1. Zr3TiTa2Ge4 (Amm2): r²SCAN bulk modulus K 157 GPa
2. CrP (chromium phosphide), film with its surfaces parallel to the (100) planes, t ≈ 9 Å, outermost Cr atoms replaced with Mo: HSE06 theoretical band gap E<sub>g</sub> 0.00 eV
3. AuCuNi3Sn2 (Cm), (010) surface, 3.9 Å film: HSE06 E<sub>vac</sub> − E<sub>F</sub> 4.52 eV
4. ScZr2Fe (P4mm), Ta substituting for Zr (13-fold site), 1 in 16: HSE06 DOS within ~0.4 eV of E<sub>F</sub> 0.504 states/eV per atom
5. tetragonal Ni<sub>12</sub>Pt<sub>2</sub>FeMn (P4/mmm), V<sub>Ni</sub> (q = 0) (next to 2 Fe, 8 Ni and 2 Pt), 32-atom simulation cell: PBEsol (remark: doubtful: the average over energy may be far from the value at the Fermi level itself, and can even change the other way) near-E<sub>F</sub> spin polarization -37.28 %
6. ramsdellite TiO2 (Pnma), Na substituting for Ti, 1 in 8: HSE06 ΔE<sub>sub</sub> 11.03 eV
7. orthorhombic PtRu<sub>6</sub>Ta<sub>5</sub> (Immm): PBEsol (remark: without LO-TO splitting) highest optical phonon frequency at Γ 237 cm⁻¹
8. trigonal Al<sub>2</sub>InPAs<sub>2</sub> (P3m1), V<sub>Al</sub> (q = 0) (site 3 of 4), 48-atom supercell, elemental reference states: r²SCAN (remark: doubtful) formation energy 4.68 eV
9. LaZrSbO6 (P312), (11-20) surface, 5.4 Å film: HSE06 ionisation energy 7.56 eV
10. Hf4GaGeC2 (P-6m2), (11-20) surface, 8.2 Å film: BEEF-vdW (remark: doubtful: it includes the strain energy of another functional's geometry) surface energy σ 2.33 J/m²
11. Ta3W2Mo3 (Immm), (100) surface, 4.8 Å film: PBEsol E<sub>vac</sub> − E<sub>F</sub> 3.98 eV
12. tetragonal IrSc<sub>2</sub>Mg (110) (P4/mmm), 17.6 Å thick layer: HSE03 theoretical band gap E<sub>g</sub> 0.00 eV
13. orthorhombic Ir<sub>5</sub>Ta (100) (Cmmm), 7.7 Å thick layer: PBEsol DOS within ~0.2 eV of E<sub>F</sub> 1.121 states/eV per atom
14. orthorhombic MnO<sub>2</sub> (manganese dioxide) (Pnnm): PBEsol+DMFT largest long-lived d-shell local moment in the paramagnetic state 2.882 μ_B, max. instantaneous d moment 3.088 μ_B
15. Mg2La2BiSbO (Cmcm): HSE06 mean atomic volume 23.7 A^3/atom
16. InGa4As5 (I-4m2), (100) surface, 8.1 Å film: SevenNet-l3i5 (machine-learned potential) surface energy σ 0.51 J/m²
17. orthorhombic Cd<sub>2</sub>Pd<sub>3</sub>MnTi<sub>2</sub> (Fmmm): PBEsol (remark: doubtful) enthalpy of formation -0.24 eV atom⁻¹
18. Y3Fe4Si4 (I-42m), Sc substituting for Y, 1 in 9: HSE06 DOS within ~0.4 eV of E<sub>F</sub> 0.538 states/eV per atom
19. trigonal Al<sub>4</sub>Zr<sub>8</sub>CN<sub>3</sub> (P-3m1), Pb<sub>Al</sub> (site 2 of 2), substitution level 1/12: r²SCAN DOS within ~0.4 eV of E<sub>F</sub> 0.365 states/eV per atom
20. orthorhombic Sn<sub>4</sub>Zn<sub>3</sub>AgCa<sub>2</sub> (C222), Ge<sub>Sn</sub> (site 3 of 3), substitution level 1/12: PET-MAD-S 1.6 (machine-learned potential) ΔE<sub>sub</sub> -0.05 eV
21. orthorhombic HgAgCuSiSe<sub>2</sub>Te<sub>2</sub> (Aem2): r²SCAN median of the energy distribution of optical transitions 3.598 eV
22. trigonal SnSb<sub>4</sub>Se<sub>7</sub> (P-3m1), Bi<sub>Sn</sub>, substitution level 1/4: r²SCAN+rVV10 lattice parameter a 4.075 Å, unit cell dimension c 22.73 Å, mean dopant-site bond length (CN = 6) 2.950 Å, volume change per atom 0.794 %
23. InBi (P4/nmm): AM05 DOS within ~0.4 eV of E<sub>F</sub> 0.356 states/eV per atom
24. Ga5As2Sb3 (Cm), neutral As vacancy (site 1 of 2), 30-atom cell, from the pure elements: HSE06 (remark: doubtful: it includes the strain energy of another functional's geometry) formation energy 3.89 eV
25. tetragonal AlNaSe<sub>2</sub> (I-42d): r²SCAN mean atomic volume 26.2 A^3/atom [expt.: AlNaSe2 (C2/c): volume 24.88 Å³/atom (diffraction)]
26. monoclinic InScZn<sub>2</sub>K<sub>2</sub>Cl<sub>12</sub> (C2): WC (remark: doubtful: it includes the strain energy of another functional's geometry) formation energy referenced to the P312 phases of KZnInCl<sub>6</sub> and KZnScCl<sub>6</sub> -0.031 meV per atom
27. monoclinic MnGeSe<sub>4</sub> (P2/m), two-dimensional crystal, 1L: rVV10 enthalpy of formation -0.18 eV atom⁻¹
28. cubic W<sub>5</sub>Ta<sub>3</sub> (Im-3m), W<sub>Ta</sub> (q = 0), 32-atom simulation cell: PBEsol DOS within ~0.4 eV of E<sub>F</sub> 0.480 states/eV per atom
29. tetragonal VLi<sub>2</sub>GeO<sub>5</sub> (P4/nmm): HLE16 largest local spin magnetic moment μ<sub>spin</sub> 1.347 μ_B
30. TaIrSi (Pnma), Zr substituting for Ta, 1 in 8: HSE06 DOS within ~0.4 eV of E<sub>F</sub> 0.222 states/eV per atom
31. Sc3Ru3BP2 (P-62m), (10-10) surface, 11.3 Å film: r²SCAN theoretical band gap E<sub>g</sub> 0.00 eV
32. tetragonal MnRbSe<sub>2</sub> (100) (I-4m2), 7.9 Å thick layer: r²SCAN net magnetic moment μ 1.00 Bohr magnetons per atom